Calculated properties

## SrI2F (P4/nmm, #129)
r²SCAN, for the best-conducting or the mean polarisation results
energy of the lowest plasmon for the best-conducting or the mean polarisation: 2.84 eV

## Sc2Zr3O9 (P-1, #2)
r²SCAN, of the electrons alone, at long wavelengths results
refractive index: 2.190
birefringence: 0.049

## LuTi2Ga4 (I4/mmm, #139)
r2SCAN results
net magnetic moment: 0.00 μB/atom

## Ti2TaCuCd (I4mm, #107)
r2SCAN results
formation energy: -0.03 eV/atom

## RhIrSi2 (P21/m, #11)
r2SCAN results
volume: 13.9 Å³/atom

## LaYSi4 (P6/mmm)
r2SCAN results
net magnetic moment: 0.00 μB/atom

## Zr2Se3 (C2/c)
r²SCAN, from the optical spectrum results
plasma energy of the free electrons: 3.98 eV

## TlWO3 (Pm-3m, #221)
r²SCAN, from the optical spectrum results
plasma energy of the free electrons: 5.11 eV

## KAlSn (P4/nmm, #129)
r2SCAN results
volume: 29.9 Å³/atom

## LiCaAl (Pnma, #62)
r²SCAN, for the best-conducting or the mean polarisation results
remark: above a zero of ε1 at 0.44 eV that is too damped to count
energy of the lowest plasmon for the best-conducting or the mean polarisation: 11.13 eV

## ordered Ta0.5Nb0.5B2 (Pmmm, #47), compare: mixture
RPBE results
band gap in RPBE: 0.00 eV

## CuP2 (P21/c, #14)
r2SCAN results
remark: without LO-TO splitting
highest zone-center phonon frequency: 491 cm-1
experiment: CuP2 (monoclinic, P21/c): highest zone-centre phonon = 496 cm⁻¹ (film, 300 K, Raman)